First-principles data

Calculations on MgZn3CdTe5 in P1 with DFT (LDA) yield a CBM effective mass of 0.09 m₀. Calculations on bismuth niobate in C2/c with DFT-PBEsol (remark: without LO-TO splitting) yield a maximum zone-center phonon frequency (no LO-TO splitting) of 737 cm^-1. When BiNbO4 (Pnna) is measured, the highest zone-centre phonon is 894 cm⁻¹ (powder, Raman scattering at room temperature). With PBEsol+SOC, we obtain for Fe3Pt3Sb2As in P-6 (on the lattice of Fe3Ni3Sb2As) an average DOS within approximately ±0.2 eV of the Fermi level of 0.734 states/eV per atom, a largest atomic spin magnetic moment of 2.289 μ_B and a maximum absolute m_orb over all atomic sites of 0.049 μ_B. With DFT-HSE06, we obtain for Zn4HgS5 in R3m a calculated Eg^dir of 1.953 eV. Calculations on RbNaCdS2 in I-4m2 with DFT-r2SCAN yield a CBM effective mass of 0.27 m₀. With optB86b-vdW, we obtain for Sc2AlN3 in I4/mmm (+2% biaxial strain in the (001) plane, other dimensions held) a calculated VBM–CBM gap of 0.33 eV. With DFT-HSE06, we obtain for full-Heusler Co2FeAl (+1.5% uniaxial strain along [111]) a net spin moment of 1.31 μB/atom. When unstrained Co2FeAl (L2_1, Fm-3m) is measured, the saturation moment per atom is 1.23 μB. With r2SCAN+SOC, we obtain for Au2InSn7 in P1 a calculated VBM–CBM gap of 0.00 eV. With SCAN, we obtain for ZrTi4C5 in I4/m (on the lattice of TaTi4C5) an average DOS within approximately ±0.2 eV of the Fermi level of 0.127 states/eV per atom. Calculations on YBiO2S in P3m1 with DFT-PBEsol yield a static εr of 27.5. With DFT-PBEsol, we obtain for SrPdO3 in P6322 a calculated VBM–CBM gap of 1.63 eV. With DFT-PBEsol, we obtain for Zr3V3SiAs2 in P-62m an average DOS within approximately ±0.2 eV of the Fermi level of 0.766 states/eV per atom, a spin polarisation near the Fermi level of 41.76 %, a modulus of rigidity (Hill average) of 90.50 GPa, a Hill-averaged Young's modulus of 229.5 GPa, an elastic stiffness constant C11 of 268.6 GPa and an elastic stiffness constant C12 of 108.0 GPa.